DFT results

YGaTe$_3$ in Cmc2$_1$ was studied in DFT-LDA, where its theoretical band gap equals 0.28 eV.
Within r²SCAN, ScTiRh$_4$Ge$_4$ in Cmmm is found to have a theoretical band gap of 0.00 eV.
RbTlPdF$_3$Br in Pm ((001) plane strained biaxially by +2%, remaining dimensions unchanged) was studied in vdW-DF, where its theoretical band gap equals 1.09 eV.
MgZn$_3$Se$_2$Te$_2$ in P3m1 (pressure: 8 GPa) was studied in HSE, where its theoretical band gap equals 1.99 eV.
Within HSE, Ta$_2$ZrWC$_2$ in P3m1 is found to have a theoretical band gap of 0.00 eV.
Within HSE, BaNiO3 in P63mc (+2.4% uniaxial strain along [1-100], other dimensions held) (remark: doubtful: the cells may differ in a second way, such as a distortion that only some of them made, so their differences needn't come from the stated change) is found to have a theoretical band gap of 3.14 eV.
BeH$_2$ (beryllium dihydride) in I-42d (under uniaxial strain of -3.6% in the [100] direction, other dimensions fixed) was studied in RS-DDH, where its theoretical band gap equals 6.76 eV.
Within GGA-PBEsol, LaPt$_2$Mg$_2$ in P4/mmm is found to have a theoretical band gap of 0.00 eV.
Within GGA-PBEsol, B$_5$P$_3$Sb$_2$ in R3m ((0001) plane strained biaxially by +3%, remaining dimensions unchanged) is found to have a theoretical band gap of 0.21 eV.
ordered Hf$_{0.125}$Ti$_{0.125}$Zr$_{0.75}$ in Cmmm was studied in SOGGA, where its theoretical band gap equals 0.00 eV.
Within HSE, CaAg3Ge in P4mm is found to have a theoretical band gap of 0.00 eV.
Within rVV10, BiIn$_2$SbTe$_6$ in Pm (biaxially strained by -1.5% in the (001) plane) is found to have a theoretical band gap of 0.00 eV.
MnFeB2 in Amm2 (+4.5% biaxial strain in the (001) plane, other dimensions held) was studied in HSE, where its theoretical band gap equals 0.00 eV.
Within HSE, Ga$_3$InNAs$_3$ in Amm2 is found to have a theoretical band gap of 0.00 eV.
LuNbO$_4$ (lutetium orthoniobate) in P4/nbm was studied in r2SCAN+D3(BJ), where its theoretical band gap equals 3.95 eV.
ZnPdP in F-43m was studied in vdW-DF-cx, where its theoretical band gap equals 0.00 eV.
In experiments on SrSiN2 (P21/c), the band gap is 4.2 eV (powder, diffuse reflectance). Within HSE, SrSiN$_2$ in I-42d is found to have a theoretical band gap of 4.66 eV.
Within HSE, Sr$_2$Li$_2$HfSe$_5$ in C2/m (biaxially strained by -1% in the (001) plane) is found to have a theoretical band gap of 1.48 eV.
Within r²SCAN, Lu$_2$O$_2$HF in R3m is found to have a theoretical band gap of 4.59 eV.
Tl$_4$Pt$_2$S$_2$TeSe in Cm was studied in HSE (remark: doubtful), where its theoretical band gap equals 0.38 eV.
Cu3Te2 in P4mm was studied in WC, where its theoretical band gap equals 0.00 eV.
ordered Rb0.5K1.5N2F in Cm (external pressure of 10 GPa) was studied in HSE, where its theoretical band gap equals 0.00 eV.
Ba$_4$N$_2$Se in Cmcm was studied in GW (G₀W₀@r2SCAN), where its theoretical band gap equals 0.52 eV.
Within HSE, RhNiSi$_2$ in P4mm is found to have a theoretical band gap of 0.00 eV.
Measurements on Ga0.8In0.2As (alloy, F-43m) find a band gap of 1.13 eV (film, 300 K, direct; epitaxial single crystal on (100) GaAs, n = 1e17-1e18 cm-3, electroreflectance). Within HSE, InGa4As5 in R3m is found to have a theoretical band gap of 0.80 eV.
Within HSE, Y$_2$HfAs$_3$ in P-3m1 (with the lattice vectors of Y$_2$HfP$_3$) is found to have a theoretical band gap of 0.00 eV.
BSi2P in I-42d (at 4 GPa) was studied in vdW-DF3-opt1, where its theoretical band gap equals 0.28 eV.
Within PBE0-1/3, CsYCdBr6 in P312 is found to have a theoretical band gap of 5.98 eV.
rhombohedral potassium metaniobate was studied in WC, where its theoretical band gap equals 2.31 eV.
Within HSE12s, ScMnNiRh in Pmmm is found to have a theoretical band gap of 0.00 eV.
Within r2SCAN0, Hg$_3$SSe$_2$ in I-4m2 (with the lattice vectors of Cd$_3$SSe$_2$) (remark: doubtful: the run may have ended in a false, metastable or unconverged electronic or spin state) is found to have a theoretical band gap of 0.20 eV.
Within GGA-PBEsol, NbPt$_3$ in Pm-3m is found to have a theoretical band gap of 0.00 eV.